Task: estimate the r2SCAN+rVV10 result for PrCd3P3 [P63/mmc] (remark: 4f moments left out).
Answer: magnetization M 0.00 μ_B/atom

Q: What does r²SCAN give for Ag2MgSiSe3S(110) surface [Cm] (remark: perhaps lowered by a distortion)?
A: The surface formation energy is 0.38 J/m^2.

Task: estimate the r²SCAN result for Zr8O3N2(310) surface [C2/m].
Answer: work function 3.10 eV

Q: What does r2SCANh give for CuPS [Pnma]?
A: The computed direct band gap is 0.67 eV, the mass density is 4.05 g/cc and the energy above the convex hull of competing phases is 11 meV/atom.

Q: What does r²SCAN give for Zn2V2O7 [Fd-3m]?
A: The ΔH_f is -2.04 eV/atom.

Task: estimate the HSE result for TlDyTe4 [P4/nbm] (remark: 4f levels left out).
Answer: computed band gap 0.51 eV

Q: What does r²SCAN give for Li3Nd2(BO3)3 [P21/c] (remark: may include the filling of a band)?
A: The deintercalation potential of the least strongly bound Li atom is 4.74 V and the binding energy E_b of the least strongly bound lithium atom is 4.74 eV.

Q: What does r²SCAN give for a neutral Ga vacancy in wurtzite GaP [P63mc]?
A: The vacancy-induced Δμ_tot is 1.09 μ_B.

Q: What does r2SCAN+rVV10 give for 1T-niobium(IV) selenide?
A: The computed band gap is 0.00 eV.
When NbSe2 (P63/mmc) is measured, the band gap is 0 eV (a metal, no gap).

Task: estimate the r²SCAN result for Ta5Mo3 [Im-3m].
Answer: B_0 228 GPa

Task: estimate the r²SCAN result for RbAg3Cd2 [P6/mmm].
Answer: ΔH_f -0.02 eV/atom

Q: What does r²SCAN give for Ba8Zn15SnO24(001) surface [Fmm2]?
A: The surface formation energy is 0.58 J/m^2.